Calculated properties

ZnSe (P4/nmm, No. 129), 2D form, 1-layer-thick film by HSE06@PBE -> calculated smallest direct gap 3.376 eV [expt.: bulk ZnSe (zincblende, F-43m): band gap = 2.7 eV (298 K)]
beta-Nb2N (P-31m) by DFT-PBE -> density of states within about 0.4 eV of the Fermi level 0.412 states/eV per atom
K₂ReI₃Cl₃ (Fmm2, No. 42) by AM05 (remark: doubtful: it includes the strain energy of another functional's geometry) -> formation energy -0.91 eV per atom
CaCd2P2 (P-3m1), Zn substituting for Cd, 1 in 12 by DFT-PBEsol -> lattice constant a 4.230 Å, lattice constant c 6.916 Å, mean distance from the doped site to its 7 nearest neighbours 2.766 Å, change in volume per atom -1.166 %
LiC (Immm), (100) surface, 7.3 Å film by DFT (r2SCAN) -> surface energy 0.57 J/m²
Bi₂ScSbSe₂Te₄ (Pm, No. 6), 2D form, 2-layer by DFT (LDA) (remark: doubtful) -> ionization potential 5.20 eV
LaYSe₂ (P4/mmm, No. 123) by vdW-DF -> density of states within about 0.4 eV of the Fermi level 0.625 states/eV per atom, energy of mixing from LaSe and YSe in the Fm-3m structure 43.99 meV/atom
cubic K₃Sb(110) surface (Fm3̄m, No. 225), 14.5 Å slab by DFT (LDA) -> ionization potential 3.00 eV [expt.: K3Sb (phase not stated): ionisation energy = 2.6 eV (film, effective photoemission threshold of photocathode)]
Ta₂O₅ (C2/m, No. 12) by HSE06@PBE -> calculated band gap 3.89 eV [expt.: Ta2O5 (phase not stated): band gap = 4.2 eV (300 K)]
ZnWO₄(001) surface (P2/c, No. 13), 7.4 Å slab by DFT-PBEsol -> surface energy 1.17 J/m²
stannite Cu₂CdSnSe₄, neutral Se antisite on the Cu site (Se_Cu), 32-atom cell, chemical potentials of the pure elements by PET-OMat-S+D3(BJ) (machine-learned potential) -> formation energy 1.23 eV
RuRh₂CoAl₄(110) surface (P4mm, No. 99), 4.2 Å slab by DFT (r2SCAN) (remark: doubtful: it includes the strain energy of another functional's geometry) -> surface energy 2.40 J/m²
In2SeS (Cm) by MACE-MPA-0+D3(BJ) (machine-learned potential) -> volume 28.6 Å³ per atom
FeCo2NiB2 (Fmm2), (110) surface, 5.4 Å film by BLYP -> density of states within about 0.2 eV of the Fermi level 0.786 states/eV per atom, spin polarisation near the Fermi level -47.38 %, largest spin moment on one atom 2.699 μB
CdZn2O3 (C2), (100) surface, 10.2 Å film by DFT-PBE -> electron affinity 4.89 eV
CuPt-ordered GaP₀.₅As₀.₅(112̄0) surface, 4.0 Å slab by DFT (LDA) -> electron affinity 4.39 eV
PtS (P4₂/mmc, No. 131) by MACE-MPA-0 (machine-learned potential) -> volume 19.1 Å³ per atom [expt.: volume = 18.36 Å³/atom (diffraction)]
L21 TiRu₂Al by PET-MAD-S 1.6 (machine-learned potential) -> volume 13.9 Å³ per atom
Ge4SSe3 (Pmc21), sheet, 1 layer by rev-vdW-DF2 -> ionization potential 4.74 eV
CdI2-type HfSe₂, 2D form, 5-layer by HSE06@PBE -> ionization potential 5.86 eV
CsCdBr3 (P63/mmc) by DFT-PBEsol -> formation energy -1.40 eV per atom [expt.: formation enthalpy = -743 kJ/mol (powder, 298.1 K, solution calorimetry)]
VTiCN (R3m, No. 160) by DFT-PBEsol -> lattice constant a 2.945 Å, lattice constant c 14.50 Å, density 5.709 g/cm³, mean distance to the nearest neighbour 2.071 Å, shortest distance between two atoms 2.047 Å
Ni (Fm3̄m, No. 225), Pd substitutional (Pd_Ni), 1/27 substitution by SevenNet-l3i5 (machine-learned potential) -> substitution energy 0.20 eV
schiavinatoite (BNbO₄), (110) slab, 8.9 Å slab by DFT-PBE -> mean distance to the nearest neighbour 1.575 Å, distance between the film's outermost nuclei 8.433 Å, shortest distance between two atoms 1.461 Å